| formula | space group | method | result | experimental value |
|---|---|---|---|---|
| A15 V3Si | Pm-3n | HSE06+D3 | a-axis lattice constant 4.575 Å | a = 4.72 Å (powder) |
| USi3 | No. 221 | r²SCANh | a-axis lattice constant 4.025 Å | a = 4.04 Å (AuCu3 type, given as U-U distance) |
| CeSi | No. 62 | rVV10 | a-axis lattice constant 8.246 Å; cell length b 3.913 Å; c-axis length 5.920 Å | a = 8.3, b = 3.955, c = 5.952 Å (diffraction, on the paper's own axes) |
| LaCuOSe | P4/nmm | vdW-DF-cx | a-axis lattice constant 4.034 Å; c-axis length 8.623 Å | a = 4.066, c = 8.812 Å |